Q: What does optB88-vdW give for In4GaAs3Sb2 in R3m?
A: The lowest ω_opt(Γ) (< 0 if imaginary) is 16.95 cm⁻¹.

Task: estimate the SCAN+rVV10 result for Li2CuAsS4 in I-42m.
Answer: electron band mass 0.42 m0

Task: estimate the HSE06 result for NaGeNO in Pmmn.
Answer: electron band mass 0.26 m0

Task: estimate the PET-OMAD-S (machine-learned potential) result for Cd2SiSeS3 in P1 (at the lattice parameters of Hg2SiSeS3) (remark: without LO-TO splitting).
Answer: maximum zone-center phonon frequency (no LO-TO splitting) 504 cm⁻¹

Task: estimate the TPSSh result for Lu2C3N6 in R32.
Answer: volume 14.7 Å³/atom
Measurements on it find a volume of 15.16 Å³/atom (293 K, diffraction).

Q: What does PBEsol give for CdSnZn2Te4 in C2/m ((010) biaxial strain, ε∥ = +3%, ε⊥ = 0)?
A: The lowest ω_opt(Γ) (< 0 if imaginary) is -33.88 cm⁻¹.

Task: estimate the DD-r²SCANH result for Cs3KPt2H4 in P-4m2 (at the lattice parameters of KRb3Pt2H4).
Answer: calculated VBM–CBM gap 3.54 eV

Q: What does BEEF-vdW give for SrMg3O4 in Cmmm?
A: The E_form is -2.60 eV per atom.

Task: estimate the MACE-MPA-0 (machine-learned potential) result for FeIn in P4/mmm.
Answer: lowest ω_opt(Γ) (< 0 if imaginary) 168.5 cm⁻¹

Q: What does MACE-MPA-0 (machine-learned potential) give for TlCdBiCl6 in P312?
A: The lowest ω_opt(Γ) (< 0 if imaginary) is 29.71 cm⁻¹.

Task: estimate the HSE06+D3 result for ScAgTe2 in P-3m1.
Answer: calculated smallest direct gap 1.685 eV

Task: estimate the LDA result for AgBO2 in C2/c.
Answer: hole eff. mass (directional harmonic avg.) 2.023 m0, Voigt–Reuss–Hill shear modulus 34.17 GPa, Hill Young's modulus EH 93.03 GPa, isotropic Poisson ratio (VRH) 0.361 and longitudinal sound velocity vl (polycrystalline) 5.366 km/s